First-principles data

| Formula | Space group | System | experiment | Functional | Remark | Result |
|---|---|---|---|---|---|---|
| Mo3TiS5Se3 | P3m1 | - | - | rVV10 | - | ΔE_f -0.75 eV per atom |
| cubic BiAlO3 | - | - | - | MACE-MPA-0 (machine-learned potential) | - | isotropic shear modulus μ (Hill approximation) 103.1 GPa; VRH-averaged elastic modulus E 262.8 GPa; elastic constant C11 298.1 GPa; elastic constant C12 143.1 GPa; elastic constant C44 124.7 GPa; Voigt-Reuss-Hill Poisson ratio ν_VRH 0.275 |
| In6P5As | C222 | -0.8% biaxial strain in the (001) plane | - | PBE | - | cell volume per atom 26.7 A^3/atom |
| WNb2TaC2 | P3m1 | -1% biaxial strain in the (0001) plane | - | MACE-MPA-0 (machine-learned potential) | - | strain energy per atom 4.269 meV per atom; mean in-plane normal stress in the tension-positive convention -5.142 GPa |
| GaN (gallium nitride) | - | +2% biaxial strain in the (0001) plane | unstrained GaN (P63mc): volume 11.52 Å³/atom (diffraction) | PET-MAD-S 1.6 (machine-learned potential) | - | cell volume per atom 11.7 A^3/atom |
| In3AlGa2Se6 | - | sheet, +1.2% biaxial strain in its plane | - | rVV10 | - | effective mass of electrons 0.17 m0 |
| Zn2LiO3 | C2/c | -0.8% uniaxial strain along [010] | - | r2SCAN | - | cell volume per atom 9.1 A^3/atom |
| GaMnCu2Te4 | I-4 | +0.8% biaxial strain in the (001) plane | - | PBEsol | - | cell volume per atom 26.5 A^3/atom |
| Sn4CdZnO6 | Cm | +1.5% biaxial strain in the (010) plane | - | PBE | - | largest O–ligand distance in the first coordination shell 2.345 Å; out-of-plane strain normal to (010) -0.177 % |
| HfSnSi2O8 | P3m1 | - | - | LDA | - | calculated band gap 2.93 eV |
| SnCdMg2O4 | Pm | - | - | r2SCAN | doubtful: it includes the strain energy of another functional's geometry | ΔE_f -1.89 eV per atom |
| zincblende copper(I) chloride | F-43m | - | volume 19.90 Å³/atom (diffraction) | GFN1-xTB (tight binding) | - | cell volume per atom 20.9 A^3/atom |
| Ni12PdFeMn2 | Pmmm | - | - | PBEsol | - | net magnetic moment μ 1.01 μB/atom |
| AlScN2 | P3m1 | - | - | LDA (VWN) | doubtful | effective mass of electrons 0.80 m0 |
| AgScSe2 | R3m | - | - | SevenNet-l3i5+D3(BJ) (machine-learned potential) | - | cell volume per atom 23.2 A^3/atom |
| ScGe2SbSe5 | P3m1 | - | - | RPBE | - | calculated minimum direct energy gap 0.680 eV |
| ZnAlInO4 | R3m | - | - | PBE | - | cell volume per atom 11.6 A^3/atom |
| Si5GeP8 | Pm | - | - | PET-OMat-S (machine-learned potential) | - | lowest optical phonon frequency at Γ (imaginary shown as negative) -138.3 cm-1 |
| Ga2TeSe | P3m1 | P3m1 order with 10% unlike pairs | - | LDA | doubtful: it includes the strain energy of another functional's geometry | energy relative to the P3m1 ordering with 40% unlike pairs 0.514 meV per atom |
| Al2Ga6TeSe7 | P3m1 | at 2 GPa | - | PBE+D3(BJ) | - | hole effective mass (harmonic mean over directions) 0.276 m0 |
| ZnCs3Cl5 | I4/mcm | - | - | r2SCAN | - | effective mass of electrons 0.43 m0 |
| Cu4ScY3 | Im-3m | - | - | PBE | - | ΔE_f -0.24 eV per atom |
| AlPt | P-6m2 | - | AlPt (P213): density 12.8 g/cm³ (X-ray) | PBEsol | - | ρ_calc 12.47 g/cm^3; mean nearest-neighbour distance 2.605 Å; lattice parameter a 2.940 Å; length of lattice vector c 3.951 Å; mean distance between the platinum site and the 12 closest atoms 2.772 Å |
| YCl (yttrium monochloride) | R-3m | on the lattice of ZrCl | - | LDA | - | calculated band gap 0.00 eV |
| erniggliite (Tl2As2SnS6) | - | - | volume 25.17 Å³/atom (diffraction) | PBE | - | cell volume per atom 27.3 A^3/atom |
| Mo3ZrSi8 | C222 | - | - | PBEsol | - | DOS within ~0.4 eV of E_F 0.405 states/eV per atom |
| RuGe | Pm-3m | on the lattice of RuSi | - | RPBE | - | isotropic shear modulus μ (Hill approximation) 116.7 GPa; VRH-averaged elastic modulus E 313.6 GPa; elastic constant C11 564.1 GPa; elastic constant C12 219.9 GPa; elastic constant C44 89.54 GPa; Voigt-Reuss-Hill Poisson ratio ν_VRH 0.344 |
| Pd3Co | P4/mmm | - | - | PBEsol | - | cell volume per atom 13.8 A^3/atom |
| As4NI | P3m1 | - | - | rev-vdW-DF2 | doubtful | length of lattice vector c 23.83 Å |
| SnZrMn2O6 | R3 | - | - | rigid-ion Morse (force field) | - | elastic constant C44 106.5 GPa; Voigt-Reuss-Hill Poisson ratio ν_VRH 0.275; longitudinal wave velocity of the polycrystalline aggregate 7.155 km s⁻¹; transverse elastic wave velocity in the polycrystal 3.989 km s⁻¹; Debye characteristic temperature from elastic data 576.3 K |
| BaSrTi2O6 | P4/mmm | - | - | LDA | - | cell volume per atom 11.9 A^3/atom |
| Cd2SeTe | R3m | +3% biaxial strain in the (0001) plane | - | PET-OMat-S+D3(BJ) (machine-learned potential) | - | strain energy per atom 12.51 meV per atom; mean in-plane normal stress in the tension-positive convention 2.050 GPa |